formula; symmetry; system; method; remark; volume [Å³ per atom]; experiment
tetragonal TiCrAl6; #123; -; LDA; doubtful; 14.3; -
CuNbO3; P21/c; +0.8% biaxial strain in the (100) plane; r²SCAN; -; 11.1; unstrained CuNbO3 (C2/m): volume 13.54 Å³/atom (diffraction)
triclinic C6H6In2F2Se4; #2; P = 1 GPa; r²SCAN+D4; -; 15.5; -
rhombohedral C3H12GaN; #160; -; vdW-DF3-opt1; -; 8.9; volume 9.78 Å³/atom (150 K, diffraction)
monoclinic ZrTa5B6; #12; under biaxial strain of +2% in the (001) plane; SG4; -; 12.5; -
trigonal CrV2MoN4; #164; under biaxial strain of -1% in the (0001) plane; SCAN+rVV10; -; 8.6; -
orthorhombic MnFe3PtNi; #25; P = 2.5 GPa; r²SCAN; doubtful; 12.7; -
tetragonal Pt3Ni3VSi2; #119; P = 6 GPa; SevenNet-0 (machine-learned potential); -; 14.2; -
monoclinic Ni2AuAgPb4; #10; -; HSE; -; 21.6; -
FePdS2; P-6m2; -; r²SCAN+rVV10; -; 15.7; -
orthorhombic Pd5Zn3; #65; under biaxial strain of -3% in the (010) plane; PET-MAD-S 1.6 (machine-learned potential); -; 13.8; -
YWN3; Pmc21; -; GGA-PBEsol; -; 12.7; -
monoclinic HfSn2TiS8; #12; under biaxial strain of +1.2% in the (001) plane; HSE; -; 23.0; -
orthorhombic Ba2ZnAl; #44; under biaxial strain of -2.25% in the (100) plane; MACE-MPA-0 (machine-learned potential); -; 32.2; -
monoclinic Ga2Al4N3As3; #8; uniaxially strained by +1% along [010]; PET-OMat-S (machine-learned potential); -; 16.5; -
monoclinic Sn2S3Se; #6; -; rev-vdW-DF2; doubtful: it relaxed to a cell whose proportions differ from the given one's by over 8%; 23.9; -